r2SCAN+D3(BJ) run on ZrPd2O6 (P-31m) finished: energy of formation = -1.5 eV/atom
rev-vdW-DF2 run on YZr4Ru5 (P4/mmm), Hf substituting for Y, 1 in 4 (remark: doubtful: it includes the strain energy of another functional's geometry) finished: substitution energy = -0.7 eV
r2SCAN meta-GGA run on TiPt6Sn (P4/mmm, tetragonal), neutral missing titanium atom (VTi), 32-atom supercell, referenced to the pure elements finished: defect formation energy = 4.0 eV
r2SCAN meta-GGA run on FeCoNi (Pnma, orthorhombic), (001) slab, 14.9 Å thick film (remark: doubtful: the cells may differ in a second way, such as a distortion that only some of them made, so their differences needn't come from the stated change) finished: net moment = 1.8 μB/atom
DFT-LDA run on CrAl3 (I4/mmm) finished: density of states within about 0.4 eV of the Fermi level = 0.514 states/eV per atom, largest spin moment on one atom = 1.675 μB
r2SCAN meta-GGA run on Rb2CuAuCl6 (I4/mmm), neutral Au vacancy, 40-atom cell finished: mean outward shift of the defect site's first shell of neighbours = 0.405 Å, largest shift of a host atom = 0.492 Å
r2SCAN meta-GGA run on Ta3W (P4/mmm, tetragonal) finished: density = 17.34 g/cm³, mean distance to the nearest neighbour = 2.827 Å, mean distance from W to its 8 nearest neighbours = 2.827 Å, mean distance from Ta to its 8 nearest neighbours = 2.827 Å
GW (G0W0@r2SCAN) run on MgTe (R-3m, rhombohedral), 2D sheet, thickness of 3 layers finished: theoretical smallest direct gap = 4.287 eV; vs expt.: bulk MgTe (F-43m): band gap 3.6 eV
BLYP run on MgYNi2Si2 (P-3m1, trigonal) (remark: doubtful: it includes the strain energy of another functional's geometry) finished: energy of formation = -0.6 eV/atom
DFT (PBEsol) run on Sc2Cu2Bi (P4/mbm, tetragonal), neutral missing bismuth atom (VBi), 30 atoms per supercell finished: density of states within about 0.4 eV of the Fermi level = 0.646 states/eV per atom
HSE06 hybrid DFT run on Hf2MoPd (P4/mmm), (110) surface, 7.0 Å film (remark: doubtful: it includes the strain energy of another functional's geometry) finished: surface energy = 2.2 J/m2
r2SCAN meta-GGA run on chi-WCo3, cobalt-site gold (AuCo), 1 out of 18 finished: lattice constant a = 5.098 Å, lattice constant c = 4.168 Å, mean distance from the doped site to its 12 nearest neighbours = 2.610 Å, change in volume per atom = 3.004 %
DFT (PBEsol) run on AgGaTe2 (I-42d) finished: density = 6.024 g/cm³, mean distance to the nearest neighbour = 2.663 Å, lattice constant a = 6.270 Å, lattice constant c = 12.14 Å, mean distance from Ga to its 4 nearest neighbours = 2.638 Å; vs expt.: density 6.05 g/cm³ (chalcopyrite, X-ray), a = 6.283, c = 11.94 Å (chalcopyrite)
HSE06 hybrid DFT run on IrPt2B2 (C2/m) (remark: doubtful: it includes the strain energy of another functional's geometry) finished: energy of formation = -0.3 eV/atom
r2SCAN meta-GGA run on SrAg5 (F-43m, cubic), strontium-site yttrium (YSr), 1 out of 4 finished: density of states within about 0.4 eV of the Fermi level = 0.427 states/eV per atom
TASK run on Zr2Ta3C5 (I4/mmm), (001) surface, 11.3 Å film (remark: doubtful) finished: work function = 2.2 eV
MACE-MPA-0 (machine-learned potential) run on CaMgY2 (P4/mmm) finished: lowest optical phonon at the zone centre (negative if imaginary) = 94.02 cm⁻¹
DFT (PBEsol) run on TiPdSi (Pnma, orthorhombic), (010) slab, 3.7 Å thick film finished: work function = 4.5 eV
HSE06 hybrid DFT run on CuGaOS (P21/c, monoclinic), (110) slab, 8.9 Å thick film finished: theoretical smallest direct gap = 2.375 eV
r2SCAN meta-GGA run on Cu2ZnI4 (I-42m, tetragonal), copper-site cadmium (CdCu), 1 out of 10 finished: lattice constant a = 6.159 Å, lattice constant c = 12.04 Å, mean distance from the doped site to its 4 nearest neighbours = 3.070 Å, change in volume per atom = 3.955 %
SevenNet-0 (machine-learned potential) run on ScPtIn2 (C2/m, monoclinic), neutral platinum on the indium site (PtIn) (4-fold site), 32-atom supercell, referenced to the pure elements (remark: doubtful: it relaxed to a cell whose proportions differ from the given one's by over 8%) finished: defect formation energy = -0.4 eV
r2SCAN+rVV10 run on alpha-SnO, tin-site thallium (TlSn), 12.5% Tl doping finished: lattice constant a = 3.789 Å, lattice constant c = 4.766 Å, mean distance from the doped site to its 4 nearest neighbours = 2.573 Å, change in volume per atom = -0.128 %
HISS run on Pd2AuBi (Fm-3m, cubic) finished: density of states within about 0.2 eV of the Fermi level = 0.251 states/eV per atom, mean Fermi velocity = 11.48 10⁵ m/s
MS2 run on VMoGe4 (Cmmm, orthorhombic) finished: density of states within about 0.4 eV of the Fermi level = 0.385 states/eV per atom